First-principles data

full-Heusler MnRh2Sn by r²SCAN+rVV10 → volume per atom 15.1 Å3/atom; vs observed: volume = 15.20 Å³/atom (diffraction)
AlB2N3 [Cmc21], at 16 GPa by GW (G₀W₀@PBEsol) → calculated bandgap 5.91 eV
AlGa2InSe6 [R3, No. 146], +0.8% biaxial strain in the (0001) plane by PBEsol → volume per atom 22.2 Å3/atom
Ge3N8Sn3 [P-6, No. 174] by PET-OMat-S (machine-learned potential) → Voigt–Reuss–Hill shear modulus 50.73 GPa, isotropic Young's modulus in the Voigt–Reuss–Hill (VRH) scheme 128.8 GPa, C11 149.8 GPa, C12 67.91 GPa, C13 36.76 GPa, C33 267.5 GPa
Cd2Se3TeZn2 [Pmm2, No. 25] by PBE (remark: without LO-TO splitting) → highest Γ-point phonon frequency 194 cm-1
arsenopyrite AsFeS by GW (G₀W₀@PBE) → calculated bandgap 1.05 eV; vs observed: band gap = 0.78 eV
FeO6SeSr2 [Fm-3m, No. 225], on the lattice of Sr2FeSO6 by PBEsol → net spin moment 0.40 Bohr magnetons per atom
As3BiMg6 [R-3m, No. 166] by PBEsol (remark: without LO-TO splitting) → highest Γ-point phonon frequency 330 cm-1
Sn4Ge7Si [P3m1], -1.6% biaxial strain in the (0001) plane by PBE → density of states within about 0.4 eV of the Fermi energy 0.143 states/eV per atom
RuCo4Si10 [I4/mmm], -2% biaxial strain in the (001) plane by PBE → relative change in the (001) interplanar spacing 2.878 %
MoNi [P4/mmm, No. 123], +0.8% biaxial strain in the (001) plane by r2SCAN → relative change in the (001) interplanar spacing -0.934 %
AlKMo2O8 [P-3m1, No. 164], -2.4% biaxial strain in the (0001) plane by PBE (remark: doubtful) → harmonic average of the effective mass of holes over crystal directions 2.542 m_0
WSiC2 [P63mc] by PBE → lowest zone-center optical phonon frequency (negative if imaginary) 51.72 cm-1
Ba2O4Ti [I4/mmm, No. 139] by PBE → ρ_calc 5.807 g/cm³, mean nearest-neighbour distance 2.234 angstrom, unit-cell parameter a 4.049 angstrom, length of lattice vector c 13.48 angstrom, ⟨d⟩ from the Ti site to its 6 NNs 2.014 angstrom; vs observed: Ba2O4Ti (P21/c): density = 5.3 g/cm³ (pycnometric)
rocksalt BrNa [Fm-3m, No. 225], +1% uniaxial strain along [001] by GW (G₀W₀@PBE) → calculated bandgap 6.40 eV; vs observed: unstrained BrNa (NaCl structure, Fm-3m): band gap = 7.5 eV
GaAlSe3 [Pmn21] by PBE → effective mass of electrons 0.18 m_0
C4GeSi5 [I-4, No. 82], +1% biaxial strain in the (001) plane, other dimensions held by HSE06@PBE → calculated minimum direct band gap 1.905 eV
NbO5Ta [P21/m, No. 11] by HSE03 → calculated bandgap 3.25 eV
2H-CuInO2 [P63/mmc, No. 194], +1% uniaxial strain along [0001] by HSE06 → calculated bandgap 1.64 eV
NaNbO3 [Amm2, No. 38] by GW (G₀W₀@PBEsol) → calculated bandgap 3.66 eV; vs observed: NaNbO3 (Pbcm): band gap = 3.28 eV (approximate)
PdPtSi4Ti2 [Pm, No. 6], -1.2% biaxial strain in the (100) plane by rVV10 → calculated bandgap 0.00 eV
AlAs2Ga2P [Imm2, No. 44] by PET-OMat-S (machine-learned potential) → compression modulus 67 GPa
tetragonal perovskite O3PbTi, -2.4% biaxial strain in the (110) plane by r2SCAN → harmonic average of the effective mass of holes over crystal directions 0.501 m_0, strain energy Es 9.649 meV atom⁻¹, direction-averaged in-plane stress σip (positive for tension) -5.056 GPa
BiS3Sb, 2D sheet by HSEsol → electron affinity (EA) 5.16 eV
Hf3O8Zr [P-4m2, No. 115], -0.75% biaxial strain in the (100) plane by PBE0@PBE → calculated minimum direct band gap 7.091 eV
Mg2CdZn5O8 [R3m], +1.5% biaxial strain in the (0001) plane by SevenNet-0 (machine-learned potential) → volume per atom 13.1 Å3/atom
Cu4LiY [F-43m, No. 216], -2.25% uniaxial strain along [110] by PBE → density of states within about 0.2 eV of the Fermi energy 0.600 states/eV per atom, strain energy Es 1.308 meV atom⁻¹, σ (uniaxial, tension positive) -1.685 GPa
Al2NbO8Ta [Cm, No. 8], +3.6% biaxial strain in the (001) plane by HSE06@PBE → calculated minimum direct band gap 5.796 eV
Au2In6Sn [P-3m1], -1.2% biaxial strain in the (0001) plane by PBEsol → direction-averaged in-plane stress σip (positive for tension) -1.113 GPa
Pb4S3Se [R-3m, No. 166] by PBEsol → unit-cell parameter a 4.205 angstrom, length of lattice vector c 41.19 angstrom, ρ_calc 7.929 g/cm³, mean nearest-neighbour distance 2.963 angstrom, distance from selenium to the closest atom in its first coordination shell 3.031 angstrom, longest center-to-vertex distance in the Se coordination polyhedron 3.031 angstrom
CRe2SiY [Cmcm, No. 63], +1% biaxial strain in the (001) plane by PBE → volume per atom 15.9 Å3/atom
Al8Mn4Zr [I4/mmm, No. 139] by r2SCAN → density of states within about 0.4 eV of the Fermi energy 0.533 states/eV per atom